crystal	space group	case	method	remark	result	lab value
ordered MgIn1.5Al0.5O4	#166	neutral In vacancy, simulation box of 28 atoms	GGA-PBEsol	-	mean outward shift of the defect site's first shell of neighbours 0.152 Å; largest shift of a host atom 0.169 Å	-
HfWN2	#187	neutral O interstitial, simulation box of 36 atoms	GGA-PBE	-	density of states within about 0.4 eV of the Fermi level 0.167 states/eV per atom	-
chalcopyrite copper indium diselenide	-	neutral In vacancy, simulation box of 32 atoms	GGA-PBEsol	-	mean outward shift of the defect site's first shell of neighbours -0.202 Å; largest shift of a host atom 0.217 Å	-
rhombohedral bismuth triiodide	#148	free-standing 2D crystal, 1-layer slab	HSE	-	calculated smallest direct gap 3.506 eV	bulk BiI3 (R-3): smallest direct gap = 1.96 eV (single crystal, spectroscopic ellipsometry)
ReWS4	Pm	-	PBE+D3(BJ)	-	formation energy -0.66 eV/atom	-
vanadium diselenide	#164	free-standing 2D crystal, number of layers: 2	vdW-DF-cx	not the ground state	net magnetic moment 0.16 μB/atom	-
WSSe	-	neutral W vacancy in a sheet, 36-atom cell	r²SCAN	-	calculated widest gap near the Fermi level 0.583 eV; calculated gap between filled and empty levels 0.274 eV	-
Na3Pb2(110) surface	#12	d_slab = 5.1 Å	DFT-LDA	doubtful	density of states within about 0.2 eV of the Fermi level 0.446 states/eV per atom	-
Nb2Se3	#2	neutral Se vacancy (3-fold site), 30-atom host supercell, Se-rich regime	GGA-PBE	-	formation energy 2.92 eV	-
BAlN2	#115	O atom occupying a N lattice site, 6.25% O-doped, at a (001) biaxial strain of -1% (ordered structure's axes)	PW91	doubtful: the moment doesn't fit the electron count, so bands are partly filled on this k-mesh	net spin moment of the cell 0.592 μB; largest spin moment on one atom 0.141 μB	-
bcc lithium	-	substitutional Y, 1-in-54 replacement	GGA-PBE	-	density of states within about 0.4 eV of the Fermi level 0.526 states/eV per atom	-
InGaAlP3	P3m1	(11-20) surface, 5.9 Å film	GGA-PBEsol	-	electron affinity 4.96 eV	-